Calculated properties

orthorhombic Ti3HfO8 (space group C222) by r2SCAN meta-GGA → ε(0) 94.5
orthorhombic Ni2GeSi (space group Pmm2) by DFT (PBEsol) → ΔH_f -0.40 eV per atom
cubic SnAgLi2 (space group Fm-3m) by PET-OMAD-S (machine-learned potential) → ΔH_f -0.32 eV per atom
MgTiGeO5 (space group Amm2), -1.2% biaxial strain in the (010) plane by DFT-LDA → calculated E_gap 2.63 eV
HfZr2V2N5 (space group R-3m), +4.5% biaxial strain in the (11-20) plane by PET-MAD-S 1.6 (machine-learned potential) → ΔE vs. the undeformed cell 56.45 meV per atom, half-trace of the in-plane stress tensor (compression negative) 18.04 GPa
tetragonal CuBa2HgO4 (space group P4/mmm), +1.5% [100] uniaxial strain by DFT (PBEsol) → density of states N(E) averaged over approximately E_F ± 0.2 eV 0.090 states/eV per atom, ΔE vs. the undeformed cell 1.276 meV per atom
tetragonal SnBaO2S (space group P4/mmm), at a pressure of 6 GPa by DFT-LDA (remark: doubtful) → density of states N(E) averaged over approximately E_F ± 0.2 eV 0.075 states/eV per atom
rhombohedral InNaS2 (space group R-3m), (0001) biaxial strain, ε = -1.2% by DFT (PBE) → strain perpendicular to the (0001) plane 0.763 %
IrRhCo2 (space group Cm), -2% uniaxial strain along [010] by WC → total magnetic moment per atom 0.56 μ_B/atom
sinoite (Si2N2O), at a pressure of 15 GPa by GW (G0W0@PBE) → calculated E_g^dir 8.151 eV
hexagonal Co3Mn3AsSbP (space group P-6), at a pressure of 2.5 GPa by DFT (PBE) → calculated E_gap 0.00 eV
monoclinic Ag5Au3 (space group Pm), +2% [100] uniaxial strain by DFT (PBEsol) → lattice parameter a 6.992 Å, cell parameter along the b axis 2.831 Å, cell parameter along the c axis 6.819 Å, density ρ 13.93 g/cc, mean distance to the closest neighbouring atom 2.831 Å, distance from gold to the closest atom in its first coordination shell 2.831 Å
monoclinic GaAlIn2O6 (space group Cm) by MACE-MPA-0 (machine-learned potential) → mean atomic volume 12.5 Å^3/atom
rhombohedral WSnLi2O6 (space group R3) by DFT (PBE) → mean atomic volume 10.8 Å^3/atom
WMoS2Se2 (space group P-6m2), -4.5% biaxial strain in the (0001) plane by PBE+D3(BJ) → lowest optical phonon frequency at Γ (imaginary shown as negative) 32.44 cm-1, ε_∞ (isotropic average) 13.53, orientationally averaged refractive index in the long-wavelength limit 3.678
Mo2SSe3, sheet, +1% uniaxial strain along a shortest lattice vector by DFT (PBE) → lattice parameter a 3.316 Å, cell parameter along the b axis 5.669 Å, mean distance to the closest neighbouring atom 2.476 Å, vertical distance between the top and bottom atoms 3.383 Å, distance from sulfur to the closest atom in its first coordination shell 2.408 Å, maximum first-shell bond length around sulfur 2.424 Å
zincblende AlAs (space group F-43m), (001) biaxial strain, ε = -0.5% by GFN1-xTB (tight binding) → mean atomic volume 21.6 Å^3/atom [measured: unstrained AlAs (F-43m): volume = 22.67 Å³/atom (diffraction)]
rhombohedral HfTiC2 (space group R-3m) by DFT-LDA → density of states N(E) averaged over approximately E_F ± 0.2 eV 0.150 states/eV per atom, avg. Fermi velocity v_F 5.665 10⁵ m/s
rhombohedral SnMn3P (space group R-3m) by r2SCAN meta-GGA → total magnetic moment per atom 0.00 μ_B/atom
IrNi3Ge2Si2 (space group Pm) by DFT (PBEsol) → lattice parameter a 5.301 Å, cell parameter along the b axis 3.393 Å, cell parameter along the c axis 5.827 Å, density ρ 9.028 g/cc, mean distance to the closest neighbouring atom 2.328 Å, conventional-cell β 90.25 deg
monoclinic ZnMgLi4SiGeO8 (space group Pm), at a pressure of 6 GPa by DFT (PBEsol) → mean atomic volume 9.9 Å^3/atom
rhombohedral Cr2Te3 (space group R-3), +1.2% [0001] uniaxial strain by DFT (PBEsol) → total magnetic moment per atom 0.02 μ_B/atom [measured: unstrained Cr2Te3 (P-31c): net moment = 0.8 μB/atom (from magnetisation measurements)]
monoclinic Ni2Co3Si10 (space group C2/m), +2% [001] uniaxial strain by r2SCAN meta-GGA → calculated E_gap 0.00 eV
hexagonal ScInAsI (space group P-6m2) by DFT-LDA → calculated E_gap 0.00 eV
orthorhombic GaInAsSb (space group Pmm2), (001) biaxial strain, ε = -1.2% by PET-MAD-S 1.6 (machine-learned potential) (remark: without LO-TO splitting) → top zone-centre optical mode 229 cm-1
tetragonal GaCuSe2 (space group P4/mmm), -1.5% [001] uniaxial strain by DFT (PBEsol) → lattice parameter a 3.716 Å, cell parameter along the c axis 5.088 Å, density ρ 6.884 g/cc, mean distance to the closest neighbouring atom 2.544 Å, distance from copper to the closest atom in its first coordination shell 2.544 Å, maximum first-shell bond length around copper 2.627 Å [measured: unstrained GaCuSe2 (chalcopyrite, I-42d): density = 5.56 g/cm³]
trigonal Cu3CdS2Se2 (space group P3m1) by DFT (PBEsol) → density of states N(E) averaged over approximately E_F ± 0.2 eV 0.679 states/eV per atom
CoIrRu2CuAl5 (space group Pm) by SevenNet-0 (machine-learned potential) → lowest optical phonon frequency at Γ (imaginary shown as negative) 83.71 cm-1
monoclinic ScCuCl4 (space group P2/m) by PBE+D3(BJ) → calculated E_gap 0.51 eV
fcc Cu by DFT (PBEsol) → density of states N(E) averaged over approximately E_F ± 0.2 eV 0.298 states/eV per atom, avg. Fermi velocity v_F 10.93 10⁵ m/s, G_VRH 58.21 GPa, polycrystalline Young's modulus (Hill) 156.2 GPa, C11 203.8 GPa, C12 144.4 GPa [measured: shear modulus = 46 GPa (fcc), Young's modulus = 117 GPa (fcc), C11 = 168 GPa (fcc, single crystal, 298 K), C12 = 121.4 GPa (cubic, single crystal, 298 K)]
HfSiO4 (space group Cmmm), -3% biaxial strain in the (001) plane, other dimensions held by PBE0@PBE → calculated E_gap 4.66 eV [measured: unstrained HfSiO4 (amorphous): band gap = 6.0 eV]
tetragonal Co2AgNi (space group P4/mmm) by DFT (PBE) → density ρ 9.347 g/cc, mean distance to the closest neighbouring atom 2.569 Å, lattice parameter a 3.634 Å, cell parameter along the c axis 3.827 Å, Co-site bond length averaged over the 12 nearest neighbours 2.616 Å